Computed values

Task: estimate the r²SCAN+rVV10 result for orthorhombic gallium sulfide Ga2S3 [Imm2, no. 44].
Answer: compression modulus 19 GPa
As measured, Ga2S3 (Cc) has a bulk modulus of 49 GPa (powder, high-pressure X-ray diffraction data of Lai et al.).

Q: What does r2SCAN give for tetragonal Mn4Co5Ga intermetallic [P4/mmm, no. 123]?
A: The average volume per atom is 11.6 Å³ per atom.

Q: What does r²SCAN+U give for orthorhombic Ba4Sr2Mg2MnHfMo2O18 [Immm, no. 71]?
A: The largest local moment is 2.62 μB, the spontaneous magnetization is 0.00 T and the energy of the lowest non-ferromagnetic order relative to the ferromagnetic state is -3.1 meV per magnetic atom.

Q: What does HSE06 give for YScZn2P2O2 [R3m]?
A: The computed smallest direct band-gap energy Eg,dir is 1.85 eV, the computed band gap in the presence of spin-orbit coupling is 1.73 eV, the ρ_calc is 4.76 g/cc and the energy relative to competing phases is 83 meV/atom.

Q: What does the study of a defect (r²SCAN, against HSE06's band edges) give for a Cu interstitial in monoclinic calcium magnesium oxide CaMg4O5 [C2/m, no. 12]?
A: The ΔHf of the defect at EF = E_VBM + Eg/2 in its most favorable growth limit is 5.05 eV and the mid-gap formation enthalpy ΔHf of the Cu interstitial (Δμ_Cu = 0 relative to the element) is 5.05 eV.

Q: What does r²SCAN0 give for orthorhombic calcium copper oxide Ca15CuO16 [Immm, no. 71] (remark: the magnetic order is undecided)?
A: The magnetic moment per atom is 0.03 μ_B/atom.

Q: What does r²SCAN+rVV10 give for Cs2InO2 [Ibam]?
A: The magnetic moment per atom is 0.00 μ_B/atom.

Q: What does r²SCAN+rVV10 give for the (11-21) surface plane of trigonal calcium thorium fluoride Ca3Th3F16 [P321, no. 150] (remark: may be polar)?
A: The specific surface energy is 0.74 J m⁻².

Q: What does r2SCAN give for the (115) surface plane of orthorhombic zirconium gallium germanide ZrGa2Ge [Amm2, no. 38]?
A: The specific surface energy is 1.29 J m⁻².

Task: estimate the r²SCAN+U result for tetragonal MgNiSiO4 [P4_122, no. 91].
Answer: largest local moment 1.69 μB, spontaneous magnetization 0.00 T and energy of the lowest non-ferromagnetic order relative to the ferromagnetic state -3 meV per magnetic atom

Q: What does r2SCAN give for Pd3Ag [Pm-3m]?
A: The average volume per atom is 15.4 Å³ per atom.

Task: estimate the r²SCAN+rVV10 result for tetragonal molybdenum phosphide Mo3P [I-42m, no. 121].
Answer: formation energy per atom -0.37 eV atom⁻¹

Q: What does DD-r²SCANH with spin-orbit coupling give for tetragonal In2SeS2 [I4_1md, no. 109]?
A: The minimum direct energy gap less the fundamental gap with the dielectric-dependent hybrid DD-r²SCANH is 0.00 eV.

Task: estimate the r²SCAN+rVV10 result for trigonal scandium hafnium sulfide ScHf2S6 [P-3m1, no. 164].
Answer: average volume per atom 22.1 Å³ per atom

Task: estimate the r2SCAN result for tetragonal CsBa4Hf2Ta3O16 [P4/mmm, no. 123].
Answer: magnetic moment per atom 0.00 μ_B/atom

Q: What does r²SCAN+rVV10 give for Y2ScAlO6 [Cmc21]?
A: The ρ_calc is 4.69 g/cc, the energy relative to competing phases is 70 meV/atom and the cohesive energy (E_coh) is 7.12 eV atom⁻¹.

Q: What does r2SCAN give for orthorhombic Li2Pd2Be intermetallic [Immm, no. 71]?
A: The average volume per atom is 14.2 Å³ per atom.

Task: estimate the r²SCAN+rVV10 result for trigonal RhSiTe [P-3m1, no. 164].
Answer: average volume per atom 20.5 Å³ per atom

Task: estimate the HSE06 with spin-orbit coupling result for orthorhombic zinc beryllium telluride Zn3BeTe4 [Pmn2_1, no. 31].
Answer: HSE06 band gap reduction due to spin-orbit coupling 0.28 eV

Q: What does r2SCAN give for CsCl-type ZrCo?
A: The RMS Fermi velocity vF,rms is 5.64 10⁵ m/s, the unscreened plasma frequency along a is 5.11 eV, the ħω_p,b is 5.11 eV and the ħω_p,c is 5.11 eV.

Task: estimate the r2SCAN result for the (0001) surface of AlSi10C12P [P3] (remark: may be polar).
Answer: specific surface energy 3.43 J m⁻²

Task: estimate the r2SCAN result for tetragonal ordered Sn0.25Ge0.5Si0.25 [I-42d, no. 122].
Answer: average volume per atom 24.7 Å³ per atom

Q: What does HSE06 give for orthorhombic cesium strontium nitride CsSr5N10 [Cmmm, no. 65]?
A: The computed bandgap energy is 0.00 eV.

Q: What does r2SCAN give for a neutral O vacancy in AgSbSiO5 [C2/c]?
A: The change in total supercell magnetisation on introducing a vacancy is 0.00 μB.